Calculated properties

BaMgSn2Te2O12 in P312
functional: r2SCAN meta-GGA
density ρ: 5.70 g/cm^3
energy relative to competing phases: 35 meV atom⁻¹
crystal binding energy relative to isolated atoms: 4.56 eV per atom

NiTi(BO3)2 in R-3, temperature: 300
functional: Boltzmann equation in r2SCAN+U
mean phonon Γ/ω at 300 K (r2SCAN+U BTE): 1.02 %
wave-like tunneling fraction of the lattice thermal conductivity at 300 K from the Boltzmann transport equation with r2SCAN+U: 2.39 %

La2Ba3Ge2Se4 in P6_3/mmc
functional: r2SCAN+rVV10, for the best-conducting or the mean polarisation
remark: above a zero of ε1 at 1.16 eV that is too damped to count
first plasmon energy E_p (best-conducting or mean polarisation): 11.52 eV

Fe-Co-Ni compound Fe2CoNi in Fm-3m
functional: r2SCAN meta-GGA
shear modulus: 48 GPa
elastic modulus: 132 GPa

titanium beryllium carbide (Ti4Be2C5) in P-3m1
functional: r2SCAN with the coupling to phonons
γ (r2SCAN): 3.49 mJ/(mol K²)

Ba2GeO4 in P2_1/c
functional: r2SCAN meta-GGA
magnetization M: 0.00 μ_B/atom

Sc3B4O in R-3m
functional: phonons alone in PBEsol, at 300 K
electron λ_mfp(300 K): 13.3 nm

SiB4As3 in P-43m, spin-orbit: if heavy
functional: isotropic Eliashberg theory in r2SCAN
T_c from the isotropic Eliashberg equations using r2SCAN with any SOC correction applied: 0.9 K

InGe2P in Cm
functional: r2SCAN+rVV10
shear modulus: 37 GPa
elastic modulus: 92 GPa

Sr2Sb2O7 in Fd-3m
functional: HSE06 hybrid DFT
calculated E_gap: 0.10 eV
measured: Sr2Sb2O7 (weberite, Imma): band gap 4.0 eV

SrSeO3 in P2_1/m
functional: r2SCAN+rVV10
V/N: 15.0 Å³/atom
measured: volume 15.29 Å³/atom (295 K, diffraction)

lithium magnesium mercury silicide (LiMg4HgSi) in P4/mmm
functional: r2SCAN, from the optical spectrum
ħω_p (Drude): 4.12 eV

WRe3C2 in P63/mmc
functional: DFT (PBEsol)
shear modulus: 255 GPa
elastic modulus: 634 GPa

NaBiC2O6 in Pmc2_1
functional: HSE06 with spin-orbit coupling
spin splitting at the bottom of the conduction band with the HSE06 hybrid functional: 9 meV
linear-in-k spin-splitting parameter of the conduction band edge from HSE06: 0.16 eV Å
Rashba contribution to the spin texture at the conduction band edge (HSE06): 32 %
uniaxial spin fraction at the CB edge (HSE06): 97 %
overall weight of one spin axis in the CB-edge spin texture with the HSE06 hybrid functional: 94 %
ΔE_valley (VBM, HSE06): 0.000 meV

lithium nickel palladium oxide (Li2NiPdO4) in P2/m
functional: r2SCAN+U
largest atomic magnetic moment: 1.68 μ_B
magnetization: 0.00 T
ferromagnetic stabilization energy relative to the lowest competing magnetic order: -4 meV per magnetic atom

magnesium mercury telluride (MgHgTe2) in I-42d
functional: an optimally tuned hybrid (PBE-based, with a spin-orbit correction)
calculated difference between the minimum direct gap and the fundamental gap with the optimally tuned hybrid functional: 0.00 eV